Simulation summary

TiNbRe2 (No. 12) / PBE / mean atomic volume: 16 Å³ per atom
AlBNAs (No. 156) / PBE / mean atomic volume: 13 Å³ per atom
FeNiB2 (No. 26) / PET-OMat-S (machine-learned potential) / mean atomic volume: 8 Å³ per atom
Hf4Pt2AlGa (No. 47), m/n superlattice, m = 2, n = 2 / r²SCAN / mean atomic volume: 18 Å³ per atom
RbLaZr2O6 (No. 38) / PBE / mean atomic volume: 15 Å³ per atom
MgCdZn2O4 (P-4m2), 2 + 2 superlattice / SevenNet-l3i5 (machine-learned potential) / mean atomic volume: 13 Å³ per atom
aluminium antimonate (No. 186) / PET-OMat-S (machine-learned potential) / mean atomic volume: 24 Å³ per atom
ZrSiN2O (No. 9) / PBEsol / mean atomic volume: 15 Å³ per atom
anatase titanium(IV) oxide (No. 141) / LDA / mean atomic volume: 11 Å³ per atom; vs observed: volume = 11.35 Å³/atom (298 K, diffraction)
In2Ga4AsPSb4 (No. 156), m/n superlattice, m = 2, n = 2 / PBEsol / mean atomic volume: 28 Å³ per atom
LaScTaNbO8 (No. 8), m/n superlattice, m = 1, n = 1 / PBEsol / mean atomic volume: 13 Å³ per atom
FeCoNi2B4 (Pmm2), 1 + 1 superlattice / PBE (remark: doubtful) / mean atomic volume: 8 Å³ per atom
HfZrN2 (No. 12) / WC / mean atomic volume: 12 Å³ per atom
Ni2PtSi (No. 25) / PBE / mean atomic volume: 12 Å³ per atom
NbReP2 (No. 25) / PET-OMAD-S (machine-learned potential) / mean atomic volume: 14 Å³ per atom
Be2Fe2CoNiSi2 (No. 115), m/n superlattice, m = 1, n = 1 / PBEsol / mean atomic volume: 9 Å³ per atom